{"formula": "B6Mn2Y", "sg": "Immm, #71", "xc": "r2SCAN meta-GGA", "total magnetic moment per atom [Bohr magnetons per atom]": 0.00}
{"formula": "Cs2LiNiF6", "sg": "C2/m", "xc": "r²SCAN+U", "total magnetic moment per atom [Bohr magnetons per atom]": 0.10}
{"formula": "Gd2Re3B6", "sg": "C2/c", "xc": "r2SCAN meta-GGA", "total magnetic moment per atom [Bohr magnetons per atom]": 1.26}
{"formula": "nickel orthotellurate (Ni3TeO6)", "sg": "P21/c, #14", "xc": "r²SCAN+U", "total magnetic moment per atom [Bohr magnetons per atom]": 0.00}
{"formula": "I8In3MnTl3", "sg": "R-3m, #166", "xc": "r²SCAN+U+rVV10", "total magnetic moment per atom [Bohr magnetons per atom]": 0.00}
{"formula": "F6TiTl3", "sg": "Immm, #71", "xc": "r²SCAN+U", "total magnetic moment per atom [Bohr magnetons per atom]": 0.10}
{"formula": "Zr2FeSb", "sg": "P21/m", "xc": "r2SCAN meta-GGA", "total magnetic moment per atom [Bohr magnetons per atom]": 0.00}
{"formula": "Ca2MgNi9", "sg": "R-3m, #166", "xc": "r2SCAN meta-GGA", "total magnetic moment per atom [Bohr magnetons per atom]": 0.29}
{"formula": "Bi2CaMn2", "sg": "P21/m, #11", "xc": "r2SCAN meta-GGA", "total magnetic moment per atom [Bohr magnetons per atom]": 0.00}
{"formula": "ScFe2GaC", "sg": "Cmcm", "xc": "r2SCAN meta-GGA", "total magnetic moment per atom [Bohr magnetons per atom]": 0.00}
{"formula": "Zr2TiPd", "sg": "P4/mmm", "xc": "r2SCAN meta-GGA", "total magnetic moment per atom [Bohr magnetons per atom]": 0.00}
{"formula": "AsNp2Se", "sg": "P4/mmm, #123", "xc": "r2SCAN meta-GGA", "total magnetic moment per atom [Bohr magnetons per atom]": 2.08}
{"formula": "AgNPdSr2", "sg": "P4/mmm, #123", "xc": "r2SCAN meta-GGA", "total magnetic moment per atom [Bohr magnetons per atom]": 0.00}
{"formula": "Ba2PtRhSr6", "sg": "Fm-3m, #225", "xc": "r2SCAN meta-GGA", "total magnetic moment per atom [Bohr magnetons per atom]": 0.16}
{"formula": "BiCoLa3", "sg": "Pnma, #62", "xc": "r²SCAN+rVV10", "total magnetic moment per atom [Bohr magnetons per atom]": 0.00}
{"formula": "B6Co20Mn3", "sg": "Fm-3m, #225", "xc": "r2SCAN meta-GGA", "total magnetic moment per atom [Bohr magnetons per atom]": 1.30, "experimental value": "B6Co20Mn3 (alloy, Fm-3m): saturation moment per atom 0.6931 μB (6 K, SQUID magnetometry)"}